Calculated properties

| Formula | Space group | Functional | Remark | Result | lab value |
|---|---|---|---|---|---|
| lead titanium hafnium oxide (Pb2TiHfO6) | P4/mmm, no. 123 | SevenNet-l3i5 (machine-learned potential) | - | VRH shear modulus G 83.64 GPa; E_VRH 215.4 GPa; stiffness matrix element C11 281.5 GPa; stiffness matrix element C12 126.9 GPa; stiffness matrix element C13 102.7 GPa; stiffness matrix element C33 295.2 GPa | - |
| CaSnMoO6 | P312 | SevenNet-0 (machine-learned potential) | - | VRH shear modulus G 34.35 GPa; E_VRH 91.33 GPa; stiffness matrix element C11 177.8 GPa; stiffness matrix element C12 102.1 GPa; stiffness matrix element C13 57.32 GPa; stiffness matrix element C33 89.87 GPa | - |
| CoCu2 | I4/mmm | MEAM (force field) | - | VRH shear modulus G 61.95 GPa; E_VRH 164.5 GPa; stiffness matrix element C11 254.5 GPa; stiffness matrix element C12 81.38 GPa; stiffness matrix element C13 136.5 GPa; stiffness matrix element C33 216.1 GPa | - |
| SrCd2Ag | P4/mmm | PET-OMat-S (machine-learned potential) | - | VRH shear modulus G 17.77 GPa; E_VRH 44.61 GPa; stiffness matrix element C11 43.13 GPa; stiffness matrix element C12 22.57 GPa; stiffness matrix element C13 21.63 GPa; stiffness matrix element C33 57.32 GPa | - |
| wurtzite SiGe | - | GFN1-xTB (tight binding) | - | VRH shear modulus G 37.86 GPa; E_VRH 97.34 GPa; ΔE (vs. Pmma phase) 31.34 meV/atom | - |
| lanthanum gallium nitride (La3GaN4) | Pm-3m, no. 221 | MACE-MPA-0 (machine-learned potential) | - | VRH shear modulus G 49.00 GPa; E_VRH 128.8 GPa; stiffness matrix element C11 165.7 GPa; stiffness matrix element C12 90.54 GPa; stiffness matrix element C44 58.52 GPa | - |
| HgZnSeTe | R3m | PET-MAD-S 1.6 (machine-learned potential) | - | VRH shear modulus G 18.96 GPa; E_VRH 50.10 GPa; stiffness matrix element C11 75.58 GPa; stiffness matrix element C12 32.87 GPa; stiffness matrix element C13 29.04 GPa; stiffness matrix element C33 88.43 GPa | - |
| Zn4Se3Te | Cm | MACE-MPA-0+D3(BJ) (machine-learned potential) | - | VRH shear modulus G 23.70 GPa; E_VRH 62.77 GPa | - |
| NbWCo4 | F-43m | MACE-MPA-0 (machine-learned potential) | - | VRH shear modulus G 85.69 GPa; E_VRH 229.6 GPa; stiffness matrix element C11 345.2 GPa; stiffness matrix element C12 185.6 GPa; stiffness matrix element C44 89.87 GPa; VRH Poisson's ratio 0.340 | - |
| magnesium zinc hafnium oxide (MgZnHf2O6) | R3, no. 146 | r2SCAN+rVV10 | - | VRH shear modulus G 68.29 GPa; E_VRH 180.8 GPa; stiffness matrix element C11 314.1 GPa; stiffness matrix element C12 157.8 GPa; stiffness matrix element C13 96.37 GPa | - |
| gadolinium titanium nitride (Gd2TiN3) | Immm, no. 71 | SevenNet-0 (machine-learned potential) | - | VRH shear modulus G 81.46 GPa; E_VRH 209.2 GPa; VRH Poisson's ratio 0.284; longitudinal wave speed c_L in a polycrystal 5.666 km s⁻¹; isotropic aggregate V_S 3.112 km s⁻¹; Debye temperature derived from elastic moduli 435.9 K | - |
| TiWAl6 | P4/mmm | EAM (force field) | doubtful: it relaxed to a cell whose proportions differ from the given one's by over 8% | VRH shear modulus G 25.17 GPa; E_VRH 68.55 GPa; stiffness matrix element C11 107.6 GPa; stiffness matrix element C12 75.20 GPa; stiffness matrix element C13 69.62 GPa; stiffness matrix element C33 100.1 GPa | - |
| Ru2Pd3Si10 | I4/mmm | PET-OMat-S (machine-learned potential) | - | VRH shear modulus G 11.64 GPa; E_VRH 33.96 GPa; stiffness matrix element C11 163.3 GPa; stiffness matrix element C12 117.8 GPa; stiffness matrix element C13 135.9 GPa; stiffness matrix element C33 146.5 GPa | - |
| Co2Ni3Cu2 | Cm | PET-OMat-S (machine-learned potential) | - | VRH shear modulus G 79.52 GPa; E_VRH 207.9 GPa; VRH Poisson's ratio 0.307; longitudinal wave speed c_L in a polycrystal 5.627 km s⁻¹; isotropic aggregate V_S 2.968 km s⁻¹; Debye temperature derived from elastic moduli 443.4 K | - |
| CdGeBr6 | R3, no. 146 | PBE+D3(BJ) | - | VRH shear modulus G 7.23 GPa; E_VRH 18.54 GPa; stiffness matrix element C11 33.96 GPa; stiffness matrix element C12 15.40 GPa; stiffness matrix element C13 4.61 GPa | - |
| Mg2SiGeO6 | R3, no. 146 | MACE-MPA-0 (machine-learned potential) | - | VRH shear modulus G 105.6 GPa; E_VRH 263.9 GPa; stiffness matrix element C11 372.1 GPa; stiffness matrix element C12 131.5 GPa; stiffness matrix element C13 70.46 GPa; stiffness matrix element C33 309.6 GPa | - |
| manganese iron oxide (Mn2FeO3) | P-3m1, no. 164 | SevenNet-l3i5 (machine-learned potential) | - | VRH shear modulus G 33.76 GPa; E_VRH 95.38 GPa; stiffness matrix element C11 246.1 GPa; stiffness matrix element C12 159.6 GPa; stiffness matrix element C13 144.5 GPa; stiffness matrix element C33 243.9 GPa | - |
| CoSi2 | I4/mmm | GFN1-xTB (tight binding) | - | VRH shear modulus G 38.43 GPa; E_VRH 106.2 GPa; ΔE vs. fluorite phase 305.1 meV/atom; VRH Poisson's ratio 0.381; longitudinal wave speed c_L in a polycrystal 6.382 km s⁻¹; isotropic aggregate V_S 2.794 km s⁻¹ | CoSi2 (Fm-3m): Young's modulus 160 GPa |
| intermetallic Ir2NiCu | P-6m2, no. 187 | SevenNet-0 (machine-learned potential) | - | VRH shear modulus G 62.14 GPa; E_VRH 171.1 GPa; stiffness matrix element C11 374.2 GPa; stiffness matrix element C12 248.0 GPa; stiffness matrix element C13 149.9 GPa; stiffness matrix element C33 290.4 GPa | - |
| PdAuSn8 | C222 | PBEsol | - | VRH shear modulus G 22.87 GPa; E_VRH 61.44 GPa | - |
| platinum boride (Pt5B4) | P63/mmc, no. 194 | PET-OMat-S (machine-learned potential) | - | VRH shear modulus G 36.87 GPa; E_VRH 105.1 GPa; stiffness matrix element C11 325.8 GPa; stiffness matrix element C12 247.0 GPa; stiffness matrix element C13 225.9 GPa; stiffness matrix element C33 217.3 GPa | - |
| IrNiGeSi | Pmn21, no. 31 | PET-OMat-S (machine-learned potential) | - | VRH shear modulus G 70.03 GPa; E_VRH 184.1 GPa | - |
| zirconium nickel silicide (ZrNiSi4) | R-3m, no. 166 | PET-OMat-S (machine-learned potential) | - | VRH shear modulus G 62.68 GPa; E_VRH 160.4 GPa; stiffness matrix element C11 192.9 GPa; stiffness matrix element C12 97.27 GPa; stiffness matrix element C13 63.54 GPa; stiffness matrix element C33 259.5 GPa | - |
| TiO2(B) | C2/m, no. 12 | MACE-MPA-0 (machine-learned potential) | - | VRH shear modulus G 59.47 GPa; E_VRH 159.5 GPa; VRH Poisson's ratio 0.341; longitudinal wave speed c_L in a polycrystal 8.280 km s⁻¹; isotropic aggregate V_S 4.069 km s⁻¹; Debye temperature derived from elastic moduli 589.2 K | TiO2 (P42/mnm): longitudinal speed of sound 9.26 km/s (Voigt-Reuss-Hill average of measured elastic constants); TiO2 (phase not stated): Poisson's ratio 0.28 (polycrystal, 298 K); TiO2 (rutile, P42/mnm): shear modulus 113.6 GPa (298 K), transverse speed of sound 5.15 km/s (polycrystal), Debye temperature 726 K (derived from elastic constants); TiO2 (tetragonal): Young's modulus 283 GPa |